Q: What does PBE give for BiF₁₂Mn₃ (space group R-3)?
A: The D_calc is 3.78 g/cc and the E_coh is 4.17 eV atom⁻¹.

Task: estimate the r2SCAN result for In₆IrO₁₂ (space group R-3).
Answer: magnetization M 0.00 Bohr magnetons per atom

Task: estimate the HSEsol result for BaGe₂Se₆Zn (space group P1).
Answer: theoretical band gap 2.57 eV

Q: What does rev-vdW-DF2 give for I₃Lu₂SbSe₃ (space group Cm)?
A: The E_f is -1.15 eV atom⁻¹.

Q: What does PBEsol+DMFT at 600 K give for Na₄NiO₆Sb (space group C2) (double counting: following, kelvin: 600)?
A: The magnetic-ion contribution to the states at the poorer edge of that gap is 41 %.

Q: What does r2SCAN give for Al₄Ni₃Si₃ (space group Im-3m)?
A: The volume per atom is 13.8 A^3/atom.

Task: estimate the r2SCAN+rVV10 result for IrMo₂ (space group Cmcm).
Answer: volume per atom 15.0 A^3/atom

Q: What does HSE06 give for Li₃Lu₅O₉ (space group Pc)?
A: The theoretical minimum vertical gap between the valence and conduction bands is 5.93 eV, the D_calc is 8.11 g/cc and the energy relative to competing phases is 40 meV/atom.

Q: What does r2SCAN give for MnInAs (space group P4/nmm)?
A: The volume per atom is 23.8 A^3/atom.

Q: What does r2SCAN give for SrNbS2 (space group R-3m)?
A: The magnetization M is 0.75 Bohr magnetons per atom.

Q: What does r2SCAN+rVV10 give for CdTe (space group P4/nmm)?
A: The magnetization M is 0.00 Bohr magnetons per atom.

Task: estimate the r2SCAN result for Co₈FeMn₃Si₄ (space group Pm-3m).
Answer: maximum local moment m_max 3.15 μB, magnetisation μ0M 1.40 T, absolute spin polarisation at the Fermi level 100 % and energy change from FM to the most stable non-FM ordering 116 meV per magnetic atom

Q: What does r2SCAN+U give for Mg₂NiO₃ (space group P3₁12)?
A: The magnetization M is 0.00 Bohr magnetons per atom.

Q: What does r2SCAN give for Cd3(AsO4)2 (space group C2/m)?
A: The volume per atom is 14.1 A^3/atom.
When Cd3(AsO4)2 (P21/c) is measured, the volume is 13.91 Å³/atom (diffraction).

Q: What does PBE0 give for Cl₄Li₃Na (space group Pm-3m)?
A: The E_f is -1.92 eV atom⁻¹.

Task: estimate the r2SCAN result for La₂PtSi₃ (space group P6/mmm).
Answer: D_calc 7.01 g/cc, energy relative to competing phases -75 meV/atom, E_coh 5.69 eV atom⁻¹ and density of states at the Fermi level 0.50 per eV per atom

Q: What does PBE give for Lu3O3BrCl2 (space group Pmmn)?
A: The volume per atom is 21.1 A^3/atom.

Q: What does r2SCAN+rVV10 give for BaI₂ (space group P4/nmm)?
A: The volume per atom is 43.2 A^3/atom.
In the lab, BaI2 (Pnma) shows a volume of 42.18 Å³/atom (diffraction).

Task: estimate the r2SCAN+rVV10 result for Cu2CdHfTe4 (space group P-42m).
Answer: E_f -0.49 eV atom⁻¹

Task: estimate the r2SCAN result for AgI₄MnNa (space group I-4).
Answer: maximum local moment m_max 4.44 μB, magnetisation μ0M 0.00 T and energy change from FM to the most stable non-FM ordering -1 meV per magnetic atom

Q: What does r2SCAN give for BBeNi₃Y (space group P6/mmm)?
A: The D_calc is 6.74 g/cc, the E_coh is 5.19 eV atom⁻¹ and the density of states at the Fermi level is 0.318 per eV per atom.

Task: estimate the derived from the RPA on formation and cohesion (on PBEsol's orbitals) result for Ruddlesden-Popper Sr2TiO4 (space group I4/mmm).
Answer: E_form(RPA) normalised by the number of O atoms -5.73 eV

Task: estimate the r2SCAN result for Cs₂Ge₂Si₆Sr₃ (space group R-3m).
Answer: E_f -0.31 eV atom⁻¹

Q: What does r2SCAN give for NiS₃Ti (space group R-3)?
A: The maximum local moment m_max is 1.22 μB, the magnetisation μ0M is 0.00 T and the energy change from FM to the most stable non-FM ordering is -61 meV per magnetic atom.

Q: What does r2SCAN+U give for Be2VF7 (space group Imma) (remark: the magnetic order is undecided)?
A: The magnetization M is 0.20 Bohr magnetons per atom.

Task: estimate the r2SCAN result for Ba2NiIrO6 (space group P63mc).
Answer: volume per atom 13.6 A^3/atom

Q: What does r2SCAN+U give for CrO₂V (space group P2/c)?
A: The volume per atom is 11.9 A^3/atom.

Q: What does r2SCAN give for B20 CoGe (space group P2₁3)?
A: The D_calc is 9.10 g/cc, the energy relative to competing phases is 85 meV/atom, the E_coh is 4.32 eV atom⁻¹ and the density of states at the Fermi level is 0.23 per eV per atom.
Experiment gives CoGe (Ni3Sn4 type, C2/m) a density of 8.24 g/cm³ (pycnometric).

Task: estimate the r2SCAN result for AsO₅V (space group P4/n).
Answer: magnetization M 0.00 Bohr magnetons per atom

Q: What does DD-r2SCANH with spin-orbit coupling give for BaBeO₇P₂ (space group C2)?
A: The offset of the lowest direct gap above the band gap computed with DD-r²SCANH is 0.27 eV.

Q: What does r2SCAN+U give for Fe₄KNb₃O₁₂ (space group P1)?
A: The maximum local moment m_max is 3.35 μB, the magnetisation μ0M is 0.00 T and the energy change from FM to the most stable non-FM ordering is -53 meV per magnetic atom.

Task: estimate the DD-r2SCANH result for K₃P₇S₁₉ (space group P2₁).
Answer: offset of the lowest direct gap above the band gap computed with DD-r²SCANH 0.18 eV